compound & space group & case & method & result & observed \\
\hline
monoclinic Co$_2$PtNiSi$_4$ & Pm, monoclinic & - & DFT (PBEsol) & cell volume per atom 12.4 Å³ per atom & - \\
rock-salt InN & Fm-3m, cubic & biaxially strained by -1.5% in the (001) plane & RPBE & calculated E$_{gap}$ 0.00 eV & unstrained InN (P63mc): band gap 0.7 eV (photoluminescence) \\
rock-salt SnTe & Fm-3m & - & PBE+SOC & cell volume per atom 33.4 Å³ per atom & volume 31.55 Å³/atom (diffraction) \\
beta-Zn2V2O7 & C2/m & +3% biaxial strain in the (010) plane, other dimensions held & PBE+U & effective mass of electrons 1.32 m_e & - \\
monoclinic Cu$_2$CdSnO$_4$ & C2/m, monoclinic & biaxially strained by -0.75% in the (001) plane & LDA+U & calculated smallest direct gap 0.688 eV & - \\
orthorhombic Ge$_3$Sn$_3$N$_8$ & Imm2, orthorhombic & - & HSE06@PBE & calculated E$_{gap}$ 1.25 eV & - \\
orthorhombic W$_2$S$_3$Te & Pmn2$_1$, orthorhombic & - & PBE+D3(BJ) & bulk modulus 59 GPa & - \\
orthorhombic Ag$_5$CuSn$_2$ & Pmm2, orthorhombic & - & DFT (PBE) & N(E) within ~0.2 eV of E$_F$ 0.268 states/eV per atom & - \\